DFT results

Within Boltzmann equation in r2SCAN, La₂SeSn in I4₁/amd is found to have a relative coherence contribution to the lattice thermal conductivity at 300 K (BTE, r2SCAN) of 2.03 % and a mean phonon Γ/ω (r2SCAN, 300 K) of 0.7 %.
HfMgSc₂ in Pmm2 was studied in r2SCAN meta-GGA, where its heat of formation equals 0.10 eV atom⁻¹.
CuZn2GaTe4 in I-42m was studied in r2SCAN meta-GGA, where its shear modulus G equals 27 GPa and its elastic modulus equals 68 GPa.
BaBiSe2F in P4/nmm was studied in optB86b-vdW, where its calculated minimum vertical gap between the valence and conduction bands equals 0.65 eV.
ordered Ag₂Te₀.₅S₂.₅(001) in I4/m was studied in r2SCAN+rVV10, where its E_vac − E_F equals 4.88 eV.
O₁₇Pb₁₅Ti in I4mm was studied in r2SCAN meta-GGA, where its shear modulus G equals 16 GPa and its elastic modulus equals 40 GPa.
Within r2SCAN meta-GGA, the (11-26) surface of HgCd4Te5 in R3m (remark: perhaps lowered by a distortion) is found to have a surface energy σ of 0.36 J/m2.
Within Boltzmann equation in r2SCAN+U, CuLi₂O₈W₂ in P-1 (remark: without scattering by spins) is found to have a r2SCAN+U Boltzmann-transport phonon thermal conductivity anisotropy factor (highest/lowest direction) at T = 300 K of 1.93, a lattice thermal conductivity along the least conductive direction at 300 K (BTE, r2SCAN+U) of 3.22 W/m-K, a κ_l,avg (300 K, phonon BTE, r2SCAN+U) of 4.69 W/m-K and an average lattice thermal conductivity at 300 K for a grain size of 50 nm (r2SCAN+U) of 2.9 W/m-K.
Rb2VO3 in Cmcm was studied in HSE06, on the structure from r2SCAN+U, where its high-frequency dielectric constant equals 3.22.
Within GW (G0W0 from r2SCAN), beta-N₂SZr₂ (start: r²SCAN) is found to have a calculated band-gap energy of 1.51 eV. Measurements on N2SZr2 (P63/mmc) find an optical gap of 2.9 eV (film, nanostructure, 99 nm, ellipsometry).
Within r2SCAN meta-GGA, PS₂Zr₂ in R-3m is found to have a density of 4.24 g/cc, a signed distance to the hull of all other phases (positive above) of 30 meV/atom, an atomization energy per atom of 5.80 eV atom⁻¹ and a density of states at the Fermi level of 0.35 per eV per atom.
Within r2SCAN meta-GGA, HfMoSb₄ in Cm (remark: without scattering by electrons) is found to have a lattice contribution to the thermal conductivity along a at 300 K (Boltzmann transport, r2SCAN functional) of 7.52 W/m-K, a lattice thermal conductivity along the b axis at 300 K (BTE, r2SCAN) of 6.84 W/m-K, a lattice thermal conductivity along the c axis at 300 K (BTE, r2SCAN) of 7.86 W/m-K, an isotopically pure average lattice thermal conductivity at 300 K (r2SCAN, BTE) of 7.48 W/m-K and a κ_lat along the highest-conductivity axis (T = 300 K, r²SCAN) of 7.87 W/m-K.
C₂Hf₂Zr(010) in C2/m was studied in r2SCAN meta-GGA, where its E_vac − E_F equals 3.28 eV.
Within r2SCAN meta-GGA, aluminate sodalite Al₆Ca₄O₁₂S is found to have a mean atomic volume of 16.0 Å³ per atom.
Within DD-RSH-CAM with spin-orbit coupling, wolframite-type indium orthotantalate is found to have a calculated DD-RSH-CAM direct–fundamental gap difference E_g,dir − E_g of 0.17 eV.
Within strained cells' levels (r2SCAN, without spin-orbit coupling), chalcopyrite magnesium germanium diarsenide is found to have a conduction-band deformation potential of 5.7 eV.
Within HSE06 hybrid DFT, Au₄O₄Si in P4₂/n is found to have a calculated minimum vertical gap between the valence and conduction bands of 1.99 eV.
zinc-blende magnesium selenide was studied in a calculation of effective masses (r2SCAN on HSE06's structure, without spin-orbit coupling), where its DOS effective mass of electrons m_de equals 0.22 m_e, its hole density-of-states effective mass equals 4.95 m_e, its mean hole effective mass m_h* equals 1.32 m_e, its smallest vertical gap to the next band up among states near the conduction band edge equals 4.30 eV, its electron effective mass in the lightest direction equals 0.22 m_e and its m*_e along the heaviest axis equals 0.22 m_e.
Within r2SCAN meta-GGA, CrVO4-type titanium(III) orthophosphate in Cmcm is found to have a heat of formation of -2.78 eV atom⁻¹.
Within DFT (PBEsol), Co₃Ge₅Tb₂ in Ibam (wavelength: 633, thickness: 10) is found to have a b* value of 0.0, a C* of 2, a solar absorptance of a flat surface of 49 %, a daylight transmittance at a film thickness of 10 nm of 24 %, a spectral bandwidth of optical hyperbolicity of 0.00 eV and an absolute reflectance anisotropy between polarizations at 633 nm of 5 points.
InPtY₄ in F-43m was studied in r2SCAN, from the Fermi surface, where its average plasma frequency ω_p equals 1.46 eV.
AgAlMg₂Te₄ in I-42m was studied in r2SCAN meta-GGA, where its lattice contribution to the thermal conductivity along a at 300 K (Boltzmann transport, r2SCAN functional) equals 2.91 W/m-K, its lattice thermal conductivity along the b axis at 300 K (BTE, r2SCAN) equals 2.91 W/m-K, its lattice thermal conductivity along the c axis at 300 K (BTE, r2SCAN) equals 2.92 W/m-K, its r2SCAN BTE mean free path Λ_50 at 50% thermal conductivity accumulation at 300 K equals 108.0 nm, its isotopically pure average lattice thermal conductivity at 300 K (r2SCAN, BTE) equals 2.94 W/m-K and its relative weight of four-phonon processes in the scattering of heat-conducting phonons at 300 K (r2SCAN Boltzmann transport) equals 22.2 %.
Within r2SCANh, SrIn2O4 in P63 is found to have a net magnetization of 0.00 Bohr magnetons per atom.
Within Boltzmann equation in PBEsol, AlCoFeTi in F-43m (temperature: 300) is found to have an average fractional linewidth Γ/ω at T = 300 K from the phonon BTE with PBEsol force constants of 0.20 % and a fraction of lattice thermal conductivity due to wave-like tunneling at 300 K from the Boltzmann transport equation with PBEsol of 0.00 %.
Within r2SCAN meta-GGA, the (01-11) surface of Ti3NbIn2C2 in P3m1 is found to have a surface energy σ of 2.03 J/m2.
Heusler ScPd2Al in Fm-3m was studied in r2SCAN meta-GGA, where its density equals 7.41 g/cc, its signed distance to the hull of all other phases (positive above) equals -34 meV/atom, its atomization energy per atom equals 4.92 eV atom⁻¹ and its density of states at the Fermi level equals 0.46 per eV per atom.
CaZn2(PO4)2 in P-1 was studied in r2SCAN meta-GGA, where its phonon thermal conductivity κ_ph in the direction where it is highest, from the Boltzmann equation with r2SCAN at 300 K equals 2.54 W/m-K.
Within HSE06 hybrid DFT, In2W3O12 in Pbcn is found to have a high-frequency dielectric constant of 2.67, a min ω_opt(Γ) of 29 cm^-1 and a maximum phonon frequency ω_max at Γ (with NAC) of 1055 cm^-1.
Mg₃SSe₂ in Cc was studied in HSE06 hybrid DFT, where its calculated minimum vertical gap between the valence and conduction bands equals 3.81 eV.
Within r2SCAN meta-GGA, Co₆FeMn in Amm2 is found to have a spectral bandwidth of optical hyperbolicity of 0.00 eV, a C* of 1, a L* of 79.6, a CIELAB a* of 1, a b* value of -1 and a minimum plasma energy over polarizations of 6.44 eV.
B₂Li₂S₅ in Cmcm was studied in HSE06 hybrid DFT, where its calculated band-gap energy equals 3.44 eV.
Mn2InW3Se8 in Cm was studied in r2SCAN meta-GGA, where its bulk modulus B equals 80 GPa.